Simulation summary

compound, symmetry, case, experimental value, functional, remark, result
SnSr2O4, "P42/ncm, No. 138", -, "SnSr2O4 (Cmce): optical gap 4.6 eV (roughly, at an unstated temperature, by optical absorption)", rMS-RPBEl, -, calculated max. energy gap near EF 3.371 eV; calculated E_gap (HOMO-LUMO) 3.371 eV
Sn2Ge3, Cm, "Pb substituting for Sn (next to 3 Ge and 1 Sn), 1 in 12", -, r²SCAN, -, unit-cell parameter a 7.379 angstrom; b lattice parameter 21.51 angstrom; unit cell dimension c 4.261 angstrom; mean dopant-site bond length (CN = 4) 2.743 angstrom; change in average atomic volume 0.618 %
InZnZr4(110) slab, "C2/m, No. 12", 3.6 Å thick, -, MACE-MPA-0 (machine-learned potential), -, surface energy per unit area 1.59 J/m^2
Ni2PtFe4Mn(010) slab, "Cm, No. 8", 5.4 Å thick, -, GGA-PBEsol, -, N(E) within ~0.2 eV of EF 0.915 states/eV per atom; spin polarization near EF -49.43 %; largest local spin magnetic moment μ_spin 3.995 μB
AgRbCl3, "C2/c, No. 15", -, -, SevenNet-l3i5 (machine-learned potential), doubtful: it relaxed to a cell whose proportions differ from the given one's by over 8%, E_form -1.07 eV per atom
NiZrSi2(001) slab, "Cmcm, No. 63", 7.6 Å thick, -, LDA, doubtful: it includes the strain energy of another functional's geometry, surface energy per unit area 1.84 J/m^2
ZrTiSi, P31m, "neutral Zr vacancy, 27-atom cell", -, r²SCAN, -, average outward relaxation of the first-neighbor shell around the defect -0.011 angstrom; largest displacement of a host atom 0.117 angstrom
Li4Mn2Br7Cl, Imm2, middle pair, -, HSE, -, calculated max. energy gap near EF 4.419 eV; calculated E_gap (HOMO-LUMO) 4.419 eV; cell spin magnetic moment 20 μB; largest local spin magnetic moment μ_spin 4.657 μB; pair interaction energy (negative = attractive) -0.013 eV
D024 Pt3Ti, -, "Cd-for-Pt substitution (CdPt) (site 1 of 2), on 1 of 24 sublattice sites", -, LDA, doubtful: it includes the strain energy of another functional's geometry, energy of substitution 1.28 eV
BaSrCaFeO6, F-43m, "neutral O vacancy, 30-atom cell", -, r²SCAN, -, average outward relaxation of the first-neighbor shell around the defect 0.121 angstrom; largest displacement of a host atom 0.578 angstrom
Al3IrLa, "I4mm, No. 107", -, -, HSE, -, N(E) within ~0.2 eV of EF 0.498 states/eV per atom
Al4La3Si6, "P-3m1, No. 164", -, -, GGA-PBEsol, -, N(E) within ~0.4 eV of EF 0.360 states/eV per atom